Simulation summary

1. V2CSn MAX phase: PET-MAD-S 1.6 (machine-learned potential) formation energy -0.43 eV per atom
2. CuFeNb4 in #127, (2+2) SL: r²SCAN formation energy 0.09 eV per atom
3. CoFeTa2Zr2 in #90, (1+1) SL: MS0 (remark: doubtful: it includes the strain energy of another functional's geometry) formation energy -0.10 eV per atom
4. A15 GaMo3 in #223: HSE06 formation energy -0.18 eV per atom [measured: formation enthalpy -66.4 kJ/mol (powder, high-temperature direct synthesis calorimetry)]
5. A15 PtTi3: r²SCAN formation energy -0.70 eV per atom
6. cubic perovskite NbBaO3: BEEF-vdW formation energy -2.93 eV per atom
7. Co3NiCa2Sr2 in #6, (2+2) SL: MACE-MPA-0 (machine-learned potential) formation energy 0.15 eV per atom
8. NiPtAl4 in Pmmn, 2 + 2 superlattice: r²SCAN formation energy -0.71 eV per atom
9. ordered Cd0.5Hg0.5Se in #166: r²SCAN+rVV10 (remark: doubtful: it includes the strain energy of another functional's geometry) formation energy -0.36 eV per atom
10. MgZnC3 in P2/m, 1 + 1 superlattice: r²SCAN formation energy 0.25 eV per atom
11. CaYSeS in P4mm, 4 + 4 superlattice: r²SCAN formation energy -2.25 eV per atom
12. BiYO3 in #156, (1+1) SL: LDA (remark: doubtful: it includes the strain energy of another functional's geometry) formation energy -2.63 eV per atom
13. Cd2TeSSe4 in #12, (1+1) SL: revTPSS (remark: doubtful: it includes the strain energy of another functional's geometry) formation energy -0.12 eV per atom
14. ScMg2N in #166: LDA (remark: doubtful: it includes the strain energy of another functional's geometry) formation energy -0.53 eV per atom
15. PdNiTl2Cs2Se4 in #25, (1+1) SL: r²SCAN formation energy -0.69 eV per atom
16. Ti3Nb in Pmmn: LAK (remark: doubtful: it includes the strain energy of another functional's geometry) formation energy 0.07 eV per atom
17. InSc3Se3S3 in #146, (2+2) SL: r²SCAN formation energy -1.69 eV per atom
18. Al2IrLu in #63: GGA-PBEsol formation energy -0.83 eV per atom
19. Ru2Hf2SiGe in #187, (1+1) SL: r²SCAN+SOC formation energy -0.65 eV per atom
20. Sc6Ru4FeCo in P4/mmm, 1 + 1 superlattice: MACE-MPA-0 (machine-learned potential) formation energy -0.43 eV per atom
21. Nb2Hf2C2SeS in #187, (1+1) SL: r²SCAN+rVV10 (remark: doubtful: it includes the strain energy of another functional's geometry) formation energy -1.21 eV per atom
22. PdFeLaSb2 in #129: WC (remark: doubtful: it includes the strain energy of another functional's geometry) formation energy -0.67 eV per atom
23. TaHfSi in #46: PET-MAD-S 1.6 (machine-learned potential) formation energy -0.69 eV per atom
24. AlGa2Ni2 in #164: r²SCAN-L (remark: doubtful: it includes the strain energy of another functional's geometry) formation energy -0.49 eV per atom
25. GaInRb2As2H2 in #156, (1+1) SL: optB88-vdW (remark: doubtful: it includes the strain energy of another functional's geometry) formation energy -0.46 eV per atom
26. InBAl4P2Sb4 in #25, (1+1) SL: PET-OMat-S (machine-learned potential) formation energy -0.04 eV per atom
27. AlPdMg2 in #194: MACE-MPA-0 (machine-learned potential) formation energy -0.49 eV per atom
28. NbNaKCl2Br4 in #8, (1+1) SL: SevenNet-0 (machine-learned potential) formation energy -1.45 eV per atom
29. CoMg2Ba in #63: MACE-MPA-0 (machine-learned potential) formation energy 0.14 eV per atom
30. In2AlPBi2 in #119: PET-OMAD-S (machine-learned potential) formation energy 0.03 eV per atom
31. IrRu2Zr3 in #123: optB88-vdW (remark: doubtful: it includes the strain energy of another functional's geometry) formation energy -0.77 eV per atom
32. AgCaBa in #63: MACE-MPA-0 (machine-learned potential) formation energy -0.17 eV per atom